Computed values

| formula | space group | system | functional | calculated band gap [eV] | observed |
|---|---|---|---|---|---|
| ZnSeSC₂O₆F₆ | R3 | - | HSE06+D3(BJ) | 6.2 | - |
| SnBr₂ | C2/m | under 8 GPa pressure | HSE06 | 1.5 | SnBr2 (Pnma) at ambient pressure: band gap 3.4 eV (powder, 300 K, diffuse reflectance) |
| CaIn₃ | Fm3̄m | - | HSE06 | 0.0 | - |
| NaLiZrSe₃ | C2/m | (001)-plane biaxial strain: +1.6% | DD-RSH-CAM | 2.4 | - |
| CoPt₂Si₆ | P3̄m1 | - | PBEsol | 0.0 | - |
| TiPt₂ | I4/mmm | keeping the HfPt₂ lattice | PBEsol+DMFT | 0.0 | - |
| ordered Hf₀.₅Ti₁.₅SiC₃ | P3m1 | (0001)-plane biaxial strain: -0.75% | DD-PBE0 | 1.0 | - |
| Ta2ZrC2Si | I4mm | - | HISS | 0.0 | - |